First-principles data

NiCo4 (space group I4/m) by PBEsol+DMFT => computed band gap 0.00 eV
AgYSeS (space group Cm) by DFT-HSE06 => computed band gap 2.75 eV
NbTlBa2O6 (space group I4/m) by DFT-PBEsol => computed band gap 2.15 eV
α-rhombohedral boron, +1.5% uniaxial deformation along [11-20], cell otherwise fixed by DFT-PBEsol => computed band gap 1.42 eV; vs measured: unstrained B (phase not stated): band gap = 1.55 eV (298 K)
PbCdSn2Se4 (space group C2/m), +1.5% biaxial strain in the (010) plane by AM05 => computed band gap 0.30 eV
Al3PtWTi (space group Amm2) by HLE17 => computed band gap 0.00 eV
ScNaSTe (space group Cc) by r2SCAN+SOC => computed band gap 1.74 eV
CdO (space group I4/m) by DFT-HSE06 => computed band gap 1.59 eV; vs measured: CdO (Fm-3m): optical gap = 2.3 eV (undoped)
Ga2In3P4As (space group Imm2), (001) biaxial strain, ε = -1% by r2SCAN-L => computed band gap 0.79 eV
CaAuSb (space group F-43m) by DFT-HSE06 => computed band gap 0.00 eV
fluorite-type LuH2 (space group Fm-3m), +4.5% shear strain between [001] and [110] by DFT-HSE06 => computed band gap 0.00 eV; vs measured: unstrained LuH2 (cubic fluorite, Fm-3m): band gap = 0 eV (metallic, no gap)
Ta2La4Na2S11O (space group P1), under 6 GPa by DFT-HSE06 => computed band gap 2.04 eV